[DFT-r2SCAN] WMoNi2 (Pm): formation energy per atom = 0.03 eV/atom
[DFT-r2SCAN] Ba5Ag2Au5 (C2/m): Ba 5p PDOS per atom integrated over occupied states = 6.0, occupied Ba 5p band centre relative to EF = -14.25 eV, Ag 4d PDOS per atom integrated over occupied states = 9.9, occupied Ag 4d band centre relative to EF = -5.09 eV, Au 5d PDOS per atom integrated over occupied states = 9.8, occupied Au 5d band centre relative to EF = -4.46 eV
[r2SCAN+rVV10] Rb2BaGeBr6 (P21/c, monoclinic): closest Ge–Br contact distance = 2.79 Å, closest Ba–Br contact distance = 3.16 Å, closest Rb–Br contact distance = 3.39 Å
[DFT-HSE06] C8H7EuO9S (P-1, triclinic): calculated bandgap = 2.68 eV
[r2SCAN+rVV10] C15H16Cl2N2Pd (P-1): average Bader volume of N = 10.6 Å3, average Bader volume of H = 6.5 Å3, average Bader volume of Pd = 18.3 Å3, average Bader volume of C = 10.7 Å3, average Bader volume of Cl = 31.3 Å3
[DFT-r2SCAN] BaN4 (P-1): L* (CIELAB colour) = 78, CIELAB a* = -5, CIELAB b* (+ yellow, − blue) = 23, metric chroma C*ab = 24
[r2SCAN+rVV10] C14H10CdO6 (P2/c, monoclinic): average Bader volume of Cd = 15.1 Å3, average Bader volume of H = 5.3 Å3, average Bader volume of C = 9.8 Å3, average Bader volume of O = 16.3 Å3
[DFT-r2SCAN] Sr4YbF10 (I4/mmm, tetragonal): average Bader volume of Sr = 16.2 Å3, average Bader volume of Yb = 15.2 Å3, average Bader volume of F = 15.5 Å3
[DFT-r2SCAN] Sc2CoPt (P4/mmm, tetragonal): volume = 16.8 Å³/atom
[r2SCAN+rVV10] RbHf2Br9 (P2/c, monoclinic): Hf quadrupolar coupling constant CQ (absolute value) = 339 MHz, maximum hafnium nuclear quadrupole resonance (NQR) frequency = 70.1 MHz
[r2SCAN+rVV10] CsCuIBr6 (P1, triclinic): me* = 29.00 m_e
[DFT-r2SCAN] Na2Al2O(BO3)2 (Cc): volume = 11.5 Å³/atom; vs experimental value: Na2Al2O(BO3)2 (P-31c): volume = 11.78 Å³/atom (diffraction)
[DFT-r2SCAN] MgPd6Sb2 (P-62m, hexagonal): Pd 4d PDOS per atom integrated over occupied states = 9.5, occupied Pd 4d band centre relative to EF = -2.91 eV, Sb 5s PDOS per atom integrated over occupied states = 1.6, occupied Sb 5s band centre relative to EF = -10.14 eV, Sb 5p PDOS per atom integrated over occupied states = 3.2, occupied Sb 5p band centre relative to EF = -4.46 eV
[DFT-HSE06] Mn4AuS8 (F-43m, cubic): calculated spin-resolved band gap (one channel) = 1.62 eV
[DFT-r2SCAN] Y2NiN2 (I4/mmm, tetragonal): Y 4d PDOS at EF (states/eV/Y atom) = 0.059, Ni 3d PDOS at EF (states/eV/Ni atom) = 0.27, N 2p PDOS at EF (states/eV/N atom) = 0.11
[DFT-HSE06] K6Ge2O7 (P21/c, monoclinic): calculated bandgap = 4.90 eV